{"compound": "Mg4BiSe2Cl", "space_group": "I4/mmm", "method": "MACE-MPA-0 (machine-learned potential)", "mean atomic volume [A^3/atom]": 23.1}
{"compound": "Ru2BiO6", "space_group": "P-31m", "system": "(0001) in-plane biaxial strain of +1%", "method": "r²SCAN", "mean atomic volume [A^3/atom]": 12.6}
{"compound": "Sn3Si3N8", "space_group": "Pm", "method": "HSE06", "remark": "doubtful", "hole conductivity effective mass (directional harmonic mean) [m0]": 2.147}
{"compound": "gamma TiAl", "system": "uniaxially strained by -0.5% along [001]", "method": "PBEsol", "N(E) within ~0.2 eV of EF [states/eV per atom]": 0.911, "Fermi-surface average of vF [10⁵ m/s]": 3.664, "energy relative to the unstrained structure [meV atom⁻¹]": 0.125, "axial stress under uniaxial loading (tensile positive) [GPa]": -0.612}
{"compound": "C6H8N2O2Se", "space_group": "P21/c", "method": "HISS", "calculated band gap [eV]": 4.26}
{"compound": "Be2CuInTe4", "space_group": "I-42m", "method": "SevenNet-l3i5 (machine-learned potential)", "elastic stiffness c44 [GPa]": 25.58, "VRH Poisson's ratio": 0.308, "polycrystalline longitudinal elastic wave velocity vl [km/s]": 3.664, "vt (polycrystal) [km/s]": 1.929, "elastic Debye temperature θD [K]": 213.2}
{"compound": "Cu6ZnGa", "space_group": "P-6m2", "method": "PET-OMAD-S (machine-learned potential)", "elastic stiffness c44 [GPa]": 43.57, "VRH Poisson's ratio": 0.338, "polycrystalline longitudinal elastic wave velocity vl [km/s]": 4.750, "vt (polycrystal) [km/s]": 2.348, "elastic Debye temperature θD [K]": 343.8}
{"compound": "LuCoF5", "space_group": "C2/c", "method": "HSE06", "largest local magnetic moment (spin contribution) [μB]": 2.788}
{"compound": "Nb3TaTi4", "space_group": "P4/mmm", "method": "PBEsol", "K0 [GPa]": 149}
{"compound": "CaBiO3", "space_group": "R-3", "method": "HSE06", "calculated band gap [eV]": 1.63}
{"compound": "MoMnFeGa", "space_group": "P-43m", "method": "MACE-MPA-0 (machine-learned potential)", "remark": "without LO-TO splitting", "top zone-centre optical mode [cm^-1]": 276}
{"compound": "GeS2", "space_group": "P42/nmc", "system": "at 2 GPa", "method": "r2SCAN+D3(BJ)", "electron band mass [m0]": 0.23}
{"compound": "RuRhCo", "space_group": "P3m1", "method": "PBEsol", "N(E) within ~0.2 eV of EF [states/eV per atom]": 1.051, "degree of spin polarisation around EF [%]": -6.89, "largest local magnetic moment (spin contribution) [μB]": 1.753}
{"compound": "wurtzite BP", "method": "GFN1-xTB (tight binding)", "calculated smallest direct gap [eV]": 2.622, "lab value": "BP (F-43m): smallest direct gap 4.25 eV (film, photo- and electroreflectance)"}
{"compound": "Sr2TiRuO6", "space_group": "I4/mmm", "method": "r2SCAN+D3(BJ)", "magnetization M [μB/atom]": 0.20}
{"compound": "Hf4InAl", "space_group": "Cmmm", "method": "r²SCAN", "calculated band gap [eV]": 0.00}
{"compound": "PtFe4Ni3", "space_group": "C2", "system": "+4.5% uniaxial strain along [100]", "method": "PBEsol", "N(E) within ~0.2 eV of EF [states/eV per atom]": 0.999, "degree of spin polarisation around EF [%]": -55.67, "largest local magnetic moment (spin contribution) [μB]": 2.713, "energy relative to the unstrained structure [meV atom⁻¹]": 16.16, "axial stress under uniaxial loading (tensile positive) [GPa]": 8.823}
{"compound": "C6H8N10O10", "space_group": "P-1", "method": "rVV10", "mean atomic volume [A^3/atom]": 10.0, "lab value": "volume 10.11 Å³/atom (173 K, diffraction)"}
{"compound": "Nb2TaAl", "space_group": "P4/mmm", "method": "LDA", "N(E) within ~0.2 eV of EF [states/eV per atom]": 0.665, "Fermi-surface average of vF [10⁵ m/s]": 3.405}
{"compound": "MnFeGe2", "space_group": "P4/mmm", "system": "P4/mmm-ordered, unlike-pair fraction 33%", "method": "PBEsol", "mean atomic volume [A^3/atom]": 11.8}
{"compound": "ZrTi5Sn2O", "space_group": "Cm", "method": "r²SCAN", "E_f [eV per atom]": -0.94}
{"compound": "CsPbI3", "space_group": "Cmcm", "system": "+1.6% (001) biaxial strain, out-of-plane dimension fixed", "method": "PBEsol", "median energy of optical excitations [eV]": 4.486, "energy relative to the unstrained structure [meV atom⁻¹]": 1.946, "mean in-plane stress (negative in compression) [GPa]": 0.435}
{"compound": "VPtSe3Te", "space_group": "Cm", "system": "(100) in-plane biaxial strain of +3%", "method": "r2SCAN+D3(BJ)", "largest local magnetic moment (spin contribution) [μB]": 1.449, "energy relative to the unstrained structure [meV atom⁻¹]": 15.43, "mean in-plane stress (negative in compression) [GPa]": 3.423}
{"compound": "Cs6H4ClF", "space_group": "C2/m", "method": "PBEsol", "mean atomic volume [A^3/atom]": 31.6}